Calculations on PbSb2O6-type manganese(II) antimonate with DFT (r2SCAN) yield a calculated bandgap of 0.96 eV. Experimentally, MnSb2O6 (P321) has a band gap of 1.78 eV (nanostructure, photoacoustic spectroscopy).
Calculations on HfSiC2 (space group P3m1) with MN12-SX yield a calculated bandgap of 2.05 eV.
Calculations on Hg8Se3Te5 (space group P3m1) with PET-OMAD-S (machine-learned potential) yield a bulk modulus of 43 GPa.
Calculations on CsNa2YCl6 (space group R3) with DFT-PBEsol yield a polycrystalline shear modulus in the Voigt-Reuss-Hill approximation of 6.28 GPa, a polycrystalline Young's modulus (Hill) of 16.59 GPa, a stiffness matrix element C11 of 23.83 GPa, a stiffness matrix element C12 of 12.07 GPa and a stiffness matrix element C13 of 10.34 GPa.